Computed values

| Formula | Symmetry | System | measured | Theory | Remark | Result |
|---|---|---|---|---|---|---|
| trigonal ordered Ga$_{0.5}$In$_{0.5}$Sb | P3m1 | - | - | revPBE | without LO-TO splitting | highest optical phonon frequency at Γ 196 cm⁻¹ |
| orthorhombic AlGa$_{2}$P$_{2}$Sb | Imm2 | - | - | r2SCAN | - | lowest ω$_{opt}$(Γ) (< 0 if imaginary) 74.70 cm⁻¹ |
| rhombohedral SnAu$_{4}$Sb | R3 | - | - | PET-MAD-S 1.6 (machine-learned potential) | - | formation enthalpy 0.07 eV/atom |
| hexagonal Mo$_{2}$TaB$_{6}$ | P6/mmm | - | - | PET-OMAD-S (machine-learned potential) | without LO-TO splitting | highest optical phonon frequency at Γ 826 cm⁻¹ |
| 2H-GaP | - | under biaxial strain of +0.75% in the (0001) plane | unstrained GaP (zincblende, F-43m): static permittivity 11.1 (298 K) | r2SCAN | - | static ε$_{r}$ 11.2 |
| InBiSeTe$_{2}$ | - | 2D slab | - | RPBE | doubtful | EA 4.22 eV |
| rhombohedral MoV$_{2}$TaO$_{6}$ | R3 | - | - | WC | - | DOS near E$_{F}$ (about ±0.2 eV) 0.419 states/eV per atom; spin polarisation near the Fermi level 75.73 %; maximum local spin moment 1.169 Bohr magnetons |
| monoclinic ordered SnS$_{1.25}$Se$_{0.75}$ | Cm | - | SnS1.25Se0.75 (alloy, P-3m1): optical gap 1.71 eV (300 K, piezoreflectance) | HSE06@PBE | - | computed minimum direct band gap 1.290 eV |
| trigonal Zn$_{5}$MgO$_{6}$ | P$\bar{3}$m1 | [11$\bar{2}$0] axis strained by -3%, remaining dimensions unchanged | - | PBE | - | directionally averaged hole effective mass (harmonic mean) 1.065 m_0; strain-induced change in total energy 8.484 meV/atom; uniaxial normal stress (compression negative) -8.907 GPa |
| NbAgCl$_{6}$ | - | 2D slab | - | PBEsol | - | IP 6.61 eV |
| cubic Ir$_{3}$Cr | Pm$\bar{3}$m | - | - | PET-OMat-S (machine-learned potential) | - | lowest ω$_{opt}$(Γ) (< 0 if imaginary) 112.7 cm⁻¹ |
| trigonal Li$_{2}$F | P$\bar{3}$m1 | +0.8% [11$\bar{2}$0] uniaxial strain | - | PET-OMAD-S (machine-learned potential) | - | cell volume per atom 11.6 Å³ per atom |
| hcp La | P6$_{3}$/mmc | -2.4% [11$\bar{2}$0] uniaxial strain | unstrained La (Fm-3m): volume 37.30 Å³/atom (diffraction) | PBEsol | - | cell volume per atom 34.0 Å³ per atom |
| monoclinic CoRuBi$_{2}$O$_{6}$ | C2/m | under 3 GPa pressure | - | r2SCAN | - | computed energy gap 0.00 eV |
| hexagonal VNb$_{2}$Ta$_{3}$N$_{6}$ | P$\bar{6}$ | +0.5% [0001] uniaxial strain | - | PBEsol | - | cell volume per atom 11.0 Å³ per atom |
| KAgCrF6 | Imma | - | - | PBE+U | - | unit-cell edge length a 7.195 Å; lattice parameter b 7.473 Å; lattice constant c 10.53 Å |
| NbPO5 | P4/nmm | -3% biaxial strain in the (001) plane | - | PBE | - | strain-induced change in total energy 19.95 meV/atom; mean biaxial stress (tension positive) -8.079 GPa |
| triclinic Cr$_{2}$Pb$_{3}$Ge$_{4}$O$_{14}$ | P1 | - | - | PBE+U | - | net spin moment 0.26 Bohr magnetons per atom |
| IrAuZn2Ge2 | R3m | - | - | PET-OMat-S (machine-learned potential) | - | C44 12.69 GPa; Poisson's ratio from the Hill-averaged bulk and shear moduli 0.417; polycrystalline longitudinal sound velocity 3.442 km/s; transverse elastic wave velocity in the polycrystal 1.301 km/s; θ$_{D}$^el 166.2 K |
| hexagonal CuBa$_{2}$Te$_{3}$ | P$\bar{6}$ | - | - | PBEsol | - | cell volume per atom 47.1 Å³ per atom |
| trigonal Al$_{3}$PAs$_{2}$ | P3m1 | under biaxial strain of +0.5% in the (0001) plane | - | PBE0 | - | computed energy gap 2.83 eV |
| orthorhombic NbVO$_{4}$ | Cmmm | - | - | revPBE | - | net spin moment 0.33 Bohr magnetons per atom |
| kesterite-type ZnAg$_{2}$GeS$_{4}$ | - | - | ZnAg2GeS4 (phase not stated): band gap 2.5 eV (powder) | PBE0@PBE | - | computed energy gap 2.72 eV |
| cubic Si$_{8}$Ge$_{7}$C | F$\bar{4}$3m | under biaxial strain of +2% in the (001) plane | - | PET-MAD-S 1.6 (machine-learned potential) | - | cell volume per atom 20.1 Å³ per atom |